Compound & Space group & Case & Method & Remark & Volume per atom [Å^3/atom] & expt. \\
\hline
rhombohedral RuIrSi$_{4}$ & R-3m, #166 & - & MACE-MPA-0 (machine-learned potential) & doubtful: it relaxed to a cell whose proportions differ from the given one's by over 8% & 15.5 & - \\
tetragonal LaAuSb$_{2}$ & P4/nmm, #129 & - & DFT-r2SCAN & - & 26.5 & volume = 25.66 Å³/atom (diffraction) \\
tetragonal BaO2 & I4/mmm & +3% uniaxial strain along [110] & DFT-r2SCAN & - & 16.9 & unstrained BaO2 (I4/mmm): volume = 16.52 Å³/atom (diffraction) \\
tetragonal SrPd$_{2}$PAs & P4mm, #99 & - & SevenNet-l3i5 (machine-learned potential) & - & 19.3 & - \\
monoclinic ordered Ta$_{1.5}$Nb$_{0.5}$O$_{5}$ & Pm, #6 & - & SevenNet-l3i5+D3(BJ) (machine-learned potential) & - & 14.1 & - \\
trigonal CsAu$_{3}$Se$_{2}$ & P-3m1, #164 & (10-10) in-plane biaxial strain of -2.25% & MACE-MPA-0+D3(BJ) (machine-learned potential) & - & 29.0 & unstrained CsAu3Se2 (P-3m1): volume = 29.64 Å³/atom (diffraction) \\
Ba2SrTi3O9 & Cmm2 & - & rigid-ion Morse (force field) & doubtful & 12.6 & - \\
rhombohedral ZrSi$_{4}$C$_{3}$Ge$_{2}$ & R3m, #160 & - & rev-vdW-DF2 & - & 14.4 & - \\
In4AlGaAs6 & C222 & - & DFT-PBE & - & 27.4 & - \\
orthorhombic V$_{2}$TaMoSi$_{4}$ & Pmm2, #25 & - & DFT-r2SCAN & - & 14.1 & - \\
Pb2NbSnO6 & P4/mmm & - & PET-MAD-S 1.6 (machine-learned potential) & - & 13.5 & - \\
In4B2P3Sb3 & P3m1 & - & DFT-PBE & - & 25.5 & - \\
cubic Y$_{2}$O$_{3}$ & - & (001) in-plane biaxial strain of -3% & PET-OMAD-S (machine-learned potential) & - & 14.2 & unstrained Y2O3 (Ia-3): volume = 14.89 Å³/atom (diffraction) \\
B1 InSb & - & (001) in-plane biaxial strain of +1% & DFT (LDA) & - & 26.8 & unstrained InSb (F-43m): volume = 33.85 Å³/atom (diffraction) \\
tetragonal Mn$_{2}$OSe & P-4m2, #115 & - & DFT-PBEsol & - & 15.7 & - \\
tetragonal W$_{4}$Nb & I4/mmm, #139 & - & DFT-PBE & - & 16.5 & - \\
trigonal ZrAlMo$_{4}$N$_{6}$ & P-3m1, #164 & - & SevenNet-0 (machine-learned potential) & - & 10.4 & - \\
hexagonal IrCuAl$_{6}$ & P-6m2, #187 & under 5 GPa pressure & MACE-MPA-0 (machine-learned potential) & - & 14.8 & - \\
Ge6SSe3Te2 & Pm & - & DFT-PBEsol & - & 22.8 & - \\
tetragonal Li$_{4}$SrSe$_{2}$Br$_{2}$ & P4/mmm, #123 & uniaxial [110] strain of +0.75% & PET-OMAD-S (machine-learned potential) & - & 25.0 & - \\
orthorhombic Ga$_{3}$AlAs$_{2}$Sb$_{2}$ & Pmm2, #25 & - & DFT-PBEsol & - & 25.7 & - \\
tetragonal NaCuO & I4/mmm, #139 & - & DFT-PBE & - & 15.7 & volume = 15.27 Å³/atom (diffraction) \\
TaMoRu3Co3 & Pm & - & SevenNet-l3i5 (machine-learned potential) & - & 13.3 & - \\
monoclinic TaNb$_{5}$AsP$_{5}$ & Cm, #8 & - & DFT-PBEsol & - & 15.8 & - \\